{"compound": "HfZr2NbN4", "space_group": "I4/mmm", "method": "r2SCAN", "a-axis lattice constant [Å]": 4.530, "c-axis length [Å]": 9.059, "ρ [g/cm³]": 9.111, "average nearest-neighbor distance [Å]": 2.246}
{"compound": "orthorhombic TiV3C4", "space_group": "Pmm2, #25", "method": "r2SCAN", "a-axis lattice constant [Å]": 3.211, "b [Å]": 6.432, "c-axis length [Å]": 4.540, "ρ [g/cm³]": 4.404, "average nearest-neighbor distance [Å]": 1.943}
{"compound": "orthorhombic CsRbLi2I4", "space_group": "Imm2, #44", "system": "+2% biaxial strain parallel to (100)", "method": "r2SCAN", "a-axis lattice constant [Å]": 4.648, "b [Å]": 8.448, "c-axis length [Å]": 17.42, "ρ [g/cm³]": 3.593, "average nearest-neighbor distance [Å]": 3.042, "shortest Cs–neighbor distance in the first coordination shell [Å]": 3.836}
{"compound": "ScIn2GaN4", "space_group": "P3m1", "method": "r2SCAN", "a-axis lattice constant [Å]": 3.445, "c-axis length [Å]": 11.09, "ρ [g/cm³]": 5.834, "average nearest-neighbor distance [Å]": 2.057}
{"compound": "AgF2", "space_group": "P21/c", "system": "+0.5% biaxial strain in the (001) plane", "method": "PBEsol", "a-axis lattice constant [Å]": 3.642, "b [Å]": 5.132, "c-axis length [Å]": 5.824, "ρ [g/cm³]": 5.396, "average nearest-neighbor distance [Å]": 2.074, "shortest Ag–neighbor distance in the first coordination shell [Å]": 2.074, "experiment": "unstrained AgF2 (Pbca): density = 5.942 g/cm³ (293 K)"}
{"compound": "inverse perovskite Ti3InC", "method": "PBEsol", "a-axis lattice constant [Å]": 4.200, "ρ [g/cm³]": 6.062, "average nearest-neighbor distance [Å]": 2.274, "C–neighbour distance averaged over the 6 closest atoms [Å]": 2.100, "experiment": "a = 4.199 Å (perovskite)"}
{"compound": "AlB2-type ScB2", "space_group": "P6/mmm, #191", "system": "under uniaxial strain of -1.5% in the [0001] direction", "method": "PBEsol", "a-axis lattice constant [Å]": 3.135, "c-axis length [Å]": 3.437, "ρ [g/cm³]": 3.781, "average nearest-neighbor distance [Å]": 2.038, "shortest Sc–neighbor distance in the first coordination shell [Å]": 2.496, "maximum first-shell Sc–neighbour separation r_max [Å]": 2.496, "experiment": "unstrained ScB2 (AlB2 type, P6/mmm): a = 3.148 Å (X-ray powder diffraction); unstrained ScB2 (hexagonal, P6/mmm): density = 3.67 g/cm³"}
{"compound": "Zn4InGaO7", "space_group": "P63/mmc", "method": "r2SCAN", "a-axis lattice constant [Å]": 3.279, "c-axis length [Å]": 32.84, "ρ [g/cm³]": 6.061, "average nearest-neighbor distance [Å]": 1.970, "shortest Ga–neighbor distance in the first coordination shell [Å]": 1.893, "maximum first-shell Ga–neighbour separation r_max [Å]": 1.970, "experiment": "a = 3.284, c = 32.89 Å ((1,4)-type)"}
{"compound": "monoclinic VBiO5", "space_group": "C2/c, #15", "system": "+0.75% biaxial strain parallel to (001)", "method": "r2SCAN", "a-axis lattice constant [Å]": 7.302, "b [Å]": 8.983, "c-axis length [Å]": 7.479, "ρ [g/cm³]": 5.079, "average nearest-neighbor distance [Å]": 1.804, "shortest Bi–neighbor distance in the first coordination shell [Å]": 2.046}
{"compound": "orthorhombic PtPdAgGa", "space_group": "Cmm2, #35", "method": "PBEsol", "a-axis lattice constant [Å]": 4.081, "b [Å]": 4.101, "c-axis length [Å]": 7.151, "ρ [g/cm³]": 13.30, "average nearest-neighbor distance [Å]": 2.644, "Ga–neighbour distance averaged over the 12 closest atoms [Å]": 2.688}
{"compound": "monoclinic TaNbPt2Pd8", "space_group": "C2/m, #12", "system": "under uniaxial strain of +1.5% in the [100] direction", "method": "r2SCAN", "a-axis lattice constant [Å]": 7.988, "b [Å]": 7.906, "c-axis length [Å]": 6.158, "ρ [g/cm³]": 13.68, "average nearest-neighbor distance [Å]": 2.733, "shortest Pt–neighbor distance in the first coordination shell [Å]": 2.721}
{"compound": "monoclinic TaOsRh2", "space_group": "C2/m, #12", "method": "r2SCAN", "a-axis lattice constant [Å]": 5.458, "b [Å]": 5.457, "c-axis length [Å]": 3.914, "ρ [g/cm³]": 16.44, "average nearest-neighbor distance [Å]": 2.729, "Ta–neighbour distance averaged over the 12 closest atoms [Å]": 2.742}
{"compound": "ScGeSbTe4", "space_group": "R3m", "method": "r2SCAN+rVV10", "a-axis lattice constant [Å]": 4.172, "c-axis length [Å]": 41.93, "ρ [g/cm³]": 5.909, "average nearest-neighbor distance [Å]": 2.895}
{"compound": "rhombohedral In3GaPSb3", "space_group": "R3m, #160", "system": "P = 2 GPa", "method": "r2SCAN", "a-axis lattice constant [Å]": 4.390, "c-axis length [Å]": 43.21, "ρ [g/cm³]": 5.598, "average nearest-neighbor distance [Å]": 2.638, "shortest Ga–neighbor distance in the first coordination shell [Å]": 2.621, "maximum first-shell Ga–neighbour separation r_max [Å]": 2.666}
{"compound": "tetragonal MgNiO2", "space_group": "I4_1/amd, #141", "method": "r2SCAN", "remark": "not the ground state", "a-axis lattice constant [Å]": 4.194, "c-axis length [Å]": 8.365, "ρ [g/cm³]": 5.192, "average nearest-neighbor distance [Å]": 2.089}
{"compound": "rhombohedral V4Mo", "space_group": "R-3m, #166", "system": "P = 12 GPa", "method": "r2SCAN", "a-axis lattice constant [Å]": 4.178, "c-axis length [Å]": 12.88, "ρ [g/cm³]": 7.664, "average nearest-neighbor distance [Å]": 2.540, "shortest V–neighbor distance in the first coordination shell [Å]": 2.528, "maximum first-shell V–neighbour separation r_max [Å]": 2.990}
{"compound": "hexagonal MgRh5", "space_group": "P-62m, #189", "system": "+2% biaxial strain parallel to (0001)", "method": "r2SCAN", "a-axis lattice constant [Å]": 4.812, "c-axis length [Å]": 4.321, "ρ [g/cm³]": 10.33, "average nearest-neighbor distance [Å]": 2.683, "shortest Rh–neighbor distance in the first coordination shell [Å]": 2.674, "maximum first-shell Rh–neighbour separation r_max [Å]": 2.877}
{"compound": "AgInTe2", "space_group": "I-42m", "system": "+0.5% biaxial strain in the (110) plane", "method": "r2SCAN", "a-axis lattice constant [Å]": 6.375, "c-axis length [Å]": 13.94, "ρ [g/cm³]": 5.603, "average nearest-neighbor distance [Å]": 2.686, "shortest In–neighbor distance in the first coordination shell [Å]": 2.859, "maximum first-shell In–neighbour separation r_max [Å]": 2.863, "experiment": "unstrained AgInTe2 (chalcopyrite, I-42d): density = 6.12 g/cm³ (X-ray)"}
{"compound": "tetragonal Mo4Ag", "space_group": "I4/m, #87", "method": "r2SCAN", "a-axis lattice constant [Å]": 7.070, "c-axis length [Å]": 3.196, "ρ [g/cm³]": 10.22, "average nearest-neighbor distance [Å]": 2.705}
{"compound": "Cs2AgAuTe2", "space_group": "P-6m2", "system": "-0.5% uniaxial strain along [0001]", "method": "r2SCAN", "a-axis lattice constant [Å]": 4.800, "c-axis length [Å]": 11.19, "ρ [g/cm³]": 6.144, "average nearest-neighbor distance [Å]": 3.159, "shortest Te–neighbor distance in the first coordination shell [Å]": 2.771, "maximum first-shell Te–neighbour separation r_max [Å]": 2.771}
{"compound": "trigonal ZrPt2SSe5", "space_group": "P3m1, #156", "method": "r2SCAN+D3(BJ)", "a-axis lattice constant [Å]": 3.707, "c-axis length [Å]": 16.55, "ρ [g/cm³]": 7.658, "average nearest-neighbor distance [Å]": 2.545, "shortest S–neighbor distance in the first coordination shell [Å]": 2.435, "maximum first-shell S–neighbour separation r_max [Å]": 2.435}
{"compound": "Sn2Si3C3", "space_group": "Pm", "system": "+0.5% biaxial strain in the (100) plane", "method": "r2SCAN", "a-axis lattice constant [Å]": 5.008, "b [Å]": 3.156, "c-axis length [Å]": 7.719, "ρ [g/cm³]": 4.884, "average nearest-neighbor distance [Å]": 1.969, "shortest Sn–neighbor distance in the first coordination shell [Å]": 2.343}
{"compound": "orthorhombic Ge7C", "space_group": "Amm2, #38", "system": "-1.6% biaxial strain parallel to (001)", "method": "r2SCAN", "a-axis lattice constant [Å]": 3.773, "b [Å]": 7.543, "c-axis length [Å]": 11.00, "ρ [g/cm³]": 5.520, "average nearest-neighbor distance [Å]": 2.226, "shortest C–neighbor distance in the first coordination shell [Å]": 2.073}
{"compound": "orthorhombic RuGa2", "space_group": "Fddd, #70", "system": "+0.75% biaxial strain parallel to (001)", "method": "r2SCAN", "a-axis lattice constant [Å]": 4.763, "b [Å]": 8.251, "c-axis length [Å]": 8.644, "ρ [g/cm³]": 9.406, "average nearest-neighbor distance [Å]": 2.554, "shortest Ga–neighbor distance in the first coordination shell [Å]": 2.554, "experiment": "RuGa2 (orthorhombic TiSi2 type, Fddd): a = 8.19, c = 8.712 Å (ceramic, powder XRD, on the paper's own axes)"}